formula; symmetry; case; experiment; theory; remark; bulk modulus B_0 [GPa]
2H-InAs; -; -; InAs (F-43m): bulk modulus 58 GPa; r2SCAN; -; 58
PtAl2; I4/mmm, tetragonal; -; -; PBE; -; 146
Al5P3N2; R3m; -; -; MACE-MPA-0 (machine-learned potential); -; 105
Re2MoO9; Cmmm, orthorhombic; -; -; PET-OMAD-S (machine-learned potential); -; 181
NbRu2; Fd-3m, cubic; -; -; PET-MAD-S 1.6 (machine-learned potential); -; 249
ReFeCoNi; Pmmm; -; -; SevenNet-0 (machine-learned potential); not the ground state; 250
TiCu; Pm-3m, cubic; at the lattice parameters of ScCu; -; PET-OMat-S (machine-learned potential); -; 61
ZrCoP; F-43m, cubic; -; -; PBEsol; -; 184
Li2In2SiGe3O12; P1; -; -; MACE-MPA-0 (machine-learned potential); -; 90
PbSiGe2; Pmm2, orthorhombic; -; -; PBEsol; -; 56
BeHgZn2S4; P3m1, trigonal; -; -; PBE; -; 66
ordered Al0.25In0.75P0.25Sb0.75; R3m, rhombohedral; at the lattice parameters of AlIn3AsSb3; -; PBEsol; -; 43
HfSi4C5; I-4m2; -; -; PET-MAD-S 1.6+D3(BJ) (machine-learned potential); doubtful: the cell is unstable against strain in DFT; 200
SnSi5; I-4m2, tetragonal; at the lattice parameters of GeSi5; -; PBEsol; -; 113
B2 RhAl; -; -; -; r2SCAN; -; 211
Ni7Sn4; P-6m2, hexagonal; -; -; PET-OMat-S (machine-learned potential); -; 137
ordered InP0.2As0.8; I-4, tetragonal; -; -; SevenNet-0 (machine-learned potential); -; 44
MnHg2Ge2; Fmmm, orthorhombic; -; -; MACE-MPA-0 (machine-learned potential); not the ground state; 57
4H-Ge; -; -; Ge (diamond cubic, Fd-3m): bulk modulus 77 GPa; GFN1-xTB (tight binding); -; 70
Rb4SnS4; P-43m, cubic; at the lattice parameters of Cs4SnS4; -; PBEsol; -; 6
κ-Fe3AlC; Pm-3m; -; -; PBEsol; doubtful; 170
Ti; Fm-3m, cubic; -; Ti (α (hcp), P63/mmc): bulk modulus 108.4 GPa (293 K); WC; -; 117
B3As2Sb; Imm2, orthorhombic; -; -; PBE; -; 118
Pt3Fe; Pm-3m, cubic; at the lattice parameters of Ni3Fe; -; EAM (force field); -; 648
ZrPtS4; P2/m, monoclinic; -; -; PET-MAD-S 1.6+D3(BJ) (machine-learned potential); -; 38
Hf4CoIr3Sb4; P-43m, cubic; -; -; LDA; -; 185
ScAlGaN3; Cm; -; -; SevenNet-l3i5 (machine-learned potential); -; 162
tetragonal PtS; -; -; -; PBEsol; -; 149
La2CuIn; P4/mmm, tetragonal; -; -; MACE-MPA-0 (machine-learned potential); -; 45
BaCaSn2O6; P4/mmm; -; -; MACE-MPA-0 (machine-learned potential); -; 142
K2CuAsCl6; Fm-3m, cubic; -; -; PBEsol; -; 40
Se; Pmma; -; Se (P3121): bulk modulus 8.3 GPa (298 K); PBE; -; 21